Calculated properties

| compound | space group | functional | energy of formation [eV per atom] | experiment |
|---|---|---|---|---|
| zinc phosphorus trisulfide | C2/m, No. 12 | hybrid DFT (HSE06) | -0.51 | - |
| Fe₂Ge₃ | P4̄c2, No. 116 | DFT (PBE) | -0.12 | - |
| lanthanum nickel carbide | Amm2, No. 38 | hybrid DFT (HSE06) | -0.30 | - |
| spinel zinc manganite | - | BEEF-vdW | -1.70 | formation enthalpy -1337 kJ/mol (hetaerolite, 298.15 K) |
| HgCl | I4/mmm | DFT (PBEsol) | -0.58 | formation enthalpy -265 kJ/mol for Hg2Cl2 (298 K) |
| gadolinia | Ia3̄, No. 206 | LAK | -3.71 | formation enthalpy -1817.1 kJ/mol (298 K) |
| CsErZnTe₃ | Cmcm, No. 63 | vdW-DF3-opt2 | -1.09 | - |
| Ti2Ag | I4/mmm | revTPSS | -0.06 | formation enthalpy -6.901 kJ/mol (powder, direct synthesis calorimetry) |
| berndtite (tin(IV) sulfide) | P3̄m1, No. 164 | MS2 | -0.47 | formation enthalpy -153.6 kJ/mol (298 K) |
| chalcopyrite CuGaS2 | I-42d | MS2 | -0.55 | - |
| potassium magnesium carbonate | R3̄m, No. 166 | rev-vdW-DF2 | -2.03 | - |
| Ni2NbSn | Fm-3m | PBE+D3 | -0.24 | - |